According to HSEsol, Ba2HfS4 [I4/mmm] has a computed band gap of 1.6 eV.
At the HSE06@PBE level, an isolated sheet of GaS (-0.8% in-plane uniaxial strain perpendicular to the shortest lattice vector) shows a computed band gap of 3.2 eV.
At the HSE06@PBE level, In3Ga3Al2P8 [P3m1] shows a computed band gap of 1.5 eV.
At the HSE06@PBE level, Cs2SnCdI6 [P4/m] shows a computed band gap of 1.2 eV.
According to r²SCAN, CrVO4-type PVO4 [Cmcm] (spins alternating (001) planes) has a computed band gap of 1.0 eV.
At the r²SCAN level, orthorhombic perovskite NaZnF3 shows a computed band gap of 4.6 eV.
At the HSE06@PBE level, an isolated sheet of Sb2Te3 shows a computed band gap of 1.1 eV.
At the DFT-LDA level, SrMn2As2 [P-3m1] (spin polarisation off) shows a computed band gap of 0.0 eV.
As measured, PtGa2 (Fm-3m) has a band gap of 0 eV (CaF2 type, a metal, no gap). According to RPBE, fluorite-type PtGa2 [Fm-3m] has a computed band gap of 0.0 eV.
At the PBEsol0 level, GeSb2S4 [R3m] shows a computed band gap of 0.8 eV.
According to PBE0@PBE, PbZnSSe [P3m1] (remark: doubtful: the step to a band edge, which was taken from another method's bands, may not hold here) has a computed band gap of 1.1 eV.
Experiment gives CdS (F-43m) a band gap of 2.42 eV (sphalerite, 298 K). According to GGA-PBE, zinc-blende CdS has a computed band gap of 1.0 eV.
According to GGA-PBEsol, RuAg [Cmmm] has a computed band gap of 0.0 eV.
At the HSE level, ordered AlP0.5As0.5 [Pmn21] ((001)-plane biaxial strain: -0.8%) shows a computed band gap of 2.4 eV.
According to r²SCAN, Sn2CdHgTe4 [Cm] has a computed band gap of 0.5 eV.
According to HSE, LuYAl2O6 [Pmma] (Pmma configuration, 67% heteroatomic pairs) has a computed band gap of 6.2 eV.
According to r²SCAN+rVV10, Ge4SSe2Te [Pm] has a computed band gap of 0.9 eV.
According to GGA-PBE, ReMoO6 [P2/m] has a computed band gap of 0.0 eV.
At the HSE06@PBE level, BaCaOSe [P4/mmm] (at 1.5 GPa) shows a computed band gap of 3.2 eV.
At the BLYP level, Ti2Nb2VN5 [I4mm] (-1% biaxial strain in the (100) plane) shows a computed band gap of 0.0 eV.
At the HSEsol level, TaSTe [P-6m2] shows a computed band gap of 0.0 eV.
According to GGA-PBEsol, PtCuOSe [R3m] has a computed band gap of 0.0 eV.
Experiment gives MgSiAs2 (I-42d) an optical gap of 1.83 eV (at an unstated temperature). According to DFT-LDA, MgSiAs2 [Pna21] has a computed band gap of 1.3 eV.
According to r²SCAN, TiW3 [C2/m] (-2% uniaxial strain parallel to [010]) has a computed band gap of 0.0 eV.
According to r²SCAN, RbAgO [I4/mmm] has a computed band gap of 1.8 eV.
According to optB88-vdW+U, SnZnO2 [P4mm] (P = 1.5 GPa) has a computed band gap of 1.2 eV.
At the GGA-PBE level, CsSrBr3 [P1] shows a computed band gap of 4.2 eV.
When unstrained MgSiO3 (enstatite, Pbca) is measured, the band gap is 8.8 eV (300 K, normal-incidence specular reflectance). At the HSE06@PBE level, MgSiO3 [R3c] (under uniaxial strain of -2.4% in the [1-100] direction, other dimensions fixed) shows a computed band gap of 7.8 eV.
According to GGA-PBE, cubic perovskite PbZrO3 has a computed band gap of 2.3 eV.
At the r²SCAN level, Ti3Ta3Al2C4 [P3m1] shows a computed band gap of 0.0 eV.
Experimentally, unstrained BN (P-6m2) has an optical gap of 6.04 eV (deep-UV cryogenic micro-photoluminescence of the exciton). At the GW (G0W0@PBE) level, BN [P-6m2] ((0001)-plane biaxial strain: -1.6%) shows a computed band gap of 6.1 eV.
According to GGA-PBE, SnC [P3m1] has a computed band gap of 1.0 eV.